Simulation summary

## Y₃Rh₂AuZn₃ in P31m, No. 157, neutral vacant Rh site, 27-atom host supercell, chemical potentials taken from the elemental phases
hybrid DFT (HSE06) results
remark: doubtful: it includes the strain energy of another functional's geometry
E_form: 2.03 eV

## UIr3 in Pm-3m, (111) surface, 9.2 Å film
LDA+SOC results
calculated bandgap energy: 0.00 eV
expt.: bulk UIr3 (AuCu3 type, Pm-3m): band gap = 0 eV (a metal, no gap)

## Sn₅Ge₂Si₅ in P1, No. 1, Ga substituting for Sn (site 1 of 5), 1/10 substitution
hybrid DFT (HSE06) results
calculated ε(lowest unoccupied) − ε(highest occupied): 0.000 eV

## LaRu2Ga2 in I4/mmm, Au substituting for Ru, 1 in 10
DFT (r2SCAN) results
density of states within about 0.4 eV of the Fermi energy: 0.567 states/eV per atom

## ZrPd₅Zn₄ in P4/mmm, No. 123, Hg substituting for Zn (site 2 of 2), 1/16 substitution
r2SCAN+SOC results
density of states within about 0.4 eV of the Fermi energy: 0.419 states/eV per atom

## (100) CaPdPtGe₂ surface in P4/nmm, No. 129, 8.6 Å thin film
PET-MAD-S 1.6 (machine-learned potential) results
E_surf: 0.99 J m-2

## (010) Y₂RhSn surface in P2₁/m, No. 11, 5.8 Å thin film
TM results
remark: doubtful: it includes the strain energy of another functional's geometry
E_surf: 1.43 J m-2

## (100) Co₂PtSi₂ surface in P4/mbm, No. 127, 13.2 Å thin film
DFT (LDA) results
remark: doubtful: a missing or small moment may come from starting with too little spin, or none
work function: 4.98 eV

## ZnSe in C222
SevenNet-l3i5 (machine-learned potential) results
atomic volume: 21.5 Å³ per atom
expt.: ZnSe (F-43m): volume = 22.55 Å³/atom (diffraction)

## Ag₅Al in Cmmm, No. 65
DFT (LDA) results
density of states within about 0.2 eV of the Fermi energy: 0.294 states/eV per atom

## ordered La₄Si₀.₅Ge₂.₅ in I4̄, No. 82, neutral interstitial N atom, 28-atom host supercell, chemical potentials taken from the elemental phases
DFT (r2SCAN) results
E_form: -1.17 eV

## CsRbCd2P2 in P-3m1, neutral Rb vacancy, 24-atom cell
DFT (LDA) results
calculated largest spacing between adjacent energy levels near the Fermi level: 0.238 eV
calculated ε(lowest unoccupied) − ε(highest occupied): 0.000 eV

## CaIrP in P2₁3, No. 198, Co substituting for Ir, 1/8 substitution
PET-OMat-S (machine-learned potential) results
substitutional energy: 0.55 eV

## Ti2Fe in I4/mmm, (110) surface, 6.3 Å film
DFT (r2SCAN) results
work function: 4.13 eV

## IrNi in R3̄m, No. 166
MACE-MPA-0 (machine-learned potential) results
atomic volume: 12.9 Å³ per atom

## MgGaAs in C2, (001) surface, 7.5 Å film
WC results
remark: doubtful: it includes the strain energy of another functional's geometry
E_surf: 0.40 J m-2